Computed values

Within vdW-DF2, elemental phosphorus (R-3m) is found to have a theoretical min. direct gap of 2.832 eV. Measurements on P (orthorhombic black phosphorus, Cmce) find a band gap of 0.28 eV (powder, diffuse reflectance infrared spectroscopy).

Within DFT-HSE06, Au1 K3 Na2 O2 Te1 (P-4m2) ((001) biaxial strain, ε = +1%) is found to have an average electron effective mass of 1.00 m0.

Within WC, rock-salt InAs (Fm-3m) is found to have a DOS within ~0.2 eV of EF of 0.581 states/eV per atom and a mean Fermi speed of 8.498 10⁵ m/s.

Within PET-OMat-S (machine-learned potential), MnAuNiAl (Pmmm) (remark: not the ground state) is found to have an arithmetic mean of the Voigt and Reuss shear moduli of 49.18 GPa, an isotropic Young's modulus in the Voigt–Reuss–Hill (VRH) scheme of 129.1 GPa, a νH of 0.312, a longitudinal sound speed in the polycrystalline material of 4.234 km s⁻¹, a polycrystalline shear wave velocity of 2.213 km s⁻¹ and a ΘD (elastic) of 306.1 K.